optB88-vdW predicts that Cd2AsI in I-42d (under 2 GPa pressure) (remark: without LO-TO splitting) has a maximum zone-center phonon frequency (no LO-TO splitting) of 256 1/cm.
DFT (r2SCAN) gives Li2Ga in Cmcm (under uniaxial strain of +2% in the [010] direction) (remark: without LO-TO splitting) a maximum zone-center phonon frequency (no LO-TO splitting) of 416 1/cm.
MACE-MPA-0 (machine-learned potential) gives Hg3Mg3S5Te in P3m1 (remark: without LO-TO splitting) a maximum zone-center phonon frequency (no LO-TO splitting) of 355 1/cm.
PET-MAD-S 1.6 (machine-learned potential) gives TiRhPt in P63/mmc (remark: without LO-TO splitting) a maximum zone-center phonon frequency (no LO-TO splitting) of 226 1/cm.
rVV10 predicts that Rb2ZrCl6 in R-3 (+1.2% biaxial strain in the (11-20) plane) (remark: without LO-TO splitting) has a maximum zone-center phonon frequency (no LO-TO splitting) of 320 1/cm.
DFT (r2SCAN) predicts that V3Cr2W7 in Immm (biaxial ε∥ = +3.6%, (100) plane) (remark: without LO-TO splitting) has a maximum zone-center phonon frequency (no LO-TO splitting) of 300 1/cm.
MACE-MPA-0 (machine-learned potential) gives TiCu2 in P6/mmm (remark: without LO-TO splitting) a maximum zone-center phonon frequency (no LO-TO splitting) of 231 1/cm.
rev-vdW-DF2 predicts that AlAsSiSe in P3m1 (remark: without LO-TO splitting) has a maximum zone-center phonon frequency (no LO-TO splitting) of 483 1/cm.
DFT (r2SCAN) gives CsAuCaTe2 in Cmme (remark: without LO-TO splitting) a maximum zone-center phonon frequency (no LO-TO splitting) of 233 1/cm.
hybrid DFT (HSE06) predicts that InGa3P3Sb in P3m1 (using the InGa3As3Sb cell parameters) (remark: without LO-TO splitting) has a maximum zone-center phonon frequency (no LO-TO splitting) of 336 1/cm.
r²SCAN+D3(BJ) gives PdTa2S4Se2 in C2/m (remark: without LO-TO splitting) a maximum zone-center phonon frequency (no LO-TO splitting) of 375 1/cm.
r²SCAN+D3(BJ) predicts that Cs2GeF2Cl4 in I4/mmm (at 1 GPa) (remark: without LO-TO splitting) has a maximum zone-center phonon frequency (no LO-TO splitting) of 580 1/cm.
DFT (PBEsol) gives KBaRu2O6 in Pmmm (remark: without LO-TO splitting) a maximum zone-center phonon frequency (no LO-TO splitting) of 705 1/cm.
DFT (LDA) predicts that TiTe2 in P63mc (remark: without LO-TO splitting) has a maximum zone-center phonon frequency (no LO-TO splitting) of 288 1/cm.
PBE0 predicts that Sc2InGaN4 in Pm (using the Sc2InAlN4 cell parameters) (remark: without LO-TO splitting) has a maximum zone-center phonon frequency (no LO-TO splitting) of 681 1/cm.
DFT (PBEsol) predicts that BaLaZn3In in P3m1 (remark: without LO-TO splitting) has a maximum zone-center phonon frequency (no LO-TO splitting) of 169 1/cm.
DFT (PBEsol) predicts that InAu2Sb in Pm (remark: without LO-TO splitting) has a maximum zone-center phonon frequency (no LO-TO splitting) of 142 1/cm.
PET-OMat-S (machine-learned potential) predicts that CoNiHg2 in P4/mmm (remark: not the ground state; without LO-TO splitting) has a maximum zone-center phonon frequency (no LO-TO splitting) of 175 1/cm.
DFT (PBEsol) gives Ba2SrO3 in P-3m1 (remark: without LO-TO splitting) a maximum zone-center phonon frequency (no LO-TO splitting) of 406 1/cm.
hybrid DFT (HSE06) predicts that Hf5Mo in Cmmm (using the Ta5Mo cell parameters) (remark: without LO-TO splitting) has a maximum zone-center phonon frequency (no LO-TO splitting) of 224 1/cm.
DFT (r2SCAN) gives RhPdCuAl in F-43m (under 3 GPa pressure) (remark: without LO-TO splitting) a maximum zone-center phonon frequency (no LO-TO splitting) of 295 1/cm.
r²SCAN+D3(BJ) predicts that 4Hb-TaS2 in P63/mmc (+1% biaxial strain in the (0001) plane) (remark: without LO-TO splitting) has a maximum zone-center phonon frequency (no LO-TO splitting) of 397 1/cm. As measured, unstrained TaS2 (2H, P63/mmc) has a highest zone-centre phonon of 400 cm⁻¹ (Raman spectroscopy).
MACE-MPA-0 (machine-learned potential) predicts that SrLa2HfO6 in R3 (remark: without LO-TO splitting) has a maximum zone-center phonon frequency (no LO-TO splitting) of 590 1/cm.
DFT (r2SCAN) predicts that In7NP6 in I-4m2 (remark: without LO-TO splitting) has a maximum zone-center phonon frequency (no LO-TO splitting) of 402 1/cm.
MACE-MPA-0 (machine-learned potential) gives Ca2Zn4S5Se in P3m1 (remark: without LO-TO splitting) a maximum zone-center phonon frequency (no LO-TO splitting) of 347 1/cm.
DFT (LDA) predicts that SnCl2 in C2/m (biaxial ε∥ = +2.4%, (100) plane) (remark: without LO-TO splitting) has a maximum zone-center phonon frequency (no LO-TO splitting) of 237 1/cm.
PET-OMAD-S+D3(BJ) (machine-learned potential) gives SnS2 in Ibam (remark: without LO-TO splitting) a maximum zone-center phonon frequency (no LO-TO splitting) of 397 1/cm. In the lab, SnS2 (P-3m1) shows a highest zone-centre phonon of 339 cm⁻¹ (single crystal, room-temperature far-infrared reflectivity).
DFT (PBEsol) gives SrMg2PtPb in I4mm (remark: without LO-TO splitting) a maximum zone-center phonon frequency (no LO-TO splitting) of 267 1/cm.
DFT (PBEsol) gives K2CdThTe4 in P2/m (remark: without LO-TO splitting) a maximum zone-center phonon frequency (no LO-TO splitting) of 147 1/cm.
MACE-MPA-0 (machine-learned potential) gives Sr2HfS4 in I4/mmm (remark: without LO-TO splitting) a maximum zone-center phonon frequency (no LO-TO splitting) of 384 1/cm.
DFT (PBEsol) gives rhombohedral LaGaO3 (remark: without LO-TO splitting) a maximum zone-center phonon frequency (no LO-TO splitting) of 700 1/cm.
hybrid DFT (HSE06) gives Sn2Se5 in C2/m (remark: without LO-TO splitting) a maximum zone-center phonon frequency (no LO-TO splitting) of 236 1/cm.